DFT results

With r2SCAN+D3(BJ), we obtain for MoTeSe (space group C2/m) a calculated band-gap energy of 0.91 eV.
Calculations on O2 Zr1 (space group P42/nmc) with GGA-PBEsol yield a calculated band-gap energy of 4.01 eV. As measured, O2 Zr1 (P42/nmc) has a band gap of 5.8 eV (tetragonal).
With GGA-PBEsol, we obtain for the (0001) Ag2 Li1 surface (space group P-3m1) (20.5 Å film) a calculated band-gap energy of 0.00 eV.
Calculations on rock salt LaTe (space group Fm-3m) with RPBE yield a calculated band-gap energy of 0.00 eV. Measurements on it find a band gap of 0 eV (NaCl type, a metal, no gap).
Calculations on the (010) C1 N2 Ta2 W1 surface (space group Amm2) (17.5 Å film) with GGA-PBEsol yield a calculated band-gap energy of 0.00 eV.
With HSE, we obtain for Ge2 In1 O7 Sc1 (space group C2) a calculated band-gap energy of 4.46 eV.
With HSEsol, we obtain for Sc3Al2N5 (space group R-3m) a calculated band-gap energy of 1.45 eV.
With r2SCAN+rVV10, we obtain for a 2D form of Mo1 Se4 Ta1 (space group C2/m) (2 layers) a calculated band-gap energy of 0.00 eV.
With GGA-PBEsol, we obtain for the (11-20) As1 Ga1 In1 P1 surface (space group R3m) (4.1 Å film) a calculated band-gap energy of 1.80 eV.
Calculations on the (100) tetragonal BaFe2As2 surface (5.9 Å film) with RPBE (remark: doubtful) yield a calculated band-gap energy of 0.00 eV. As measured, bulk BaFe2As2 (phase not stated) has a band gap of 0 eV (a metal, no gap).
With HSE06@PBE, we obtain for AlGa3O6 (space group Cm) a calculated band-gap energy of 4.49 eV. Experiment gives Al0.5Ga1.5O3 (alloy, monoclinic beta, C2/m) a band gap of 5.15 eV (film, XPS energy loss onset).
Calculations on Mo2 S1 Se3 (space group C2/m) with LDA yield a calculated band-gap energy of 0.62 eV.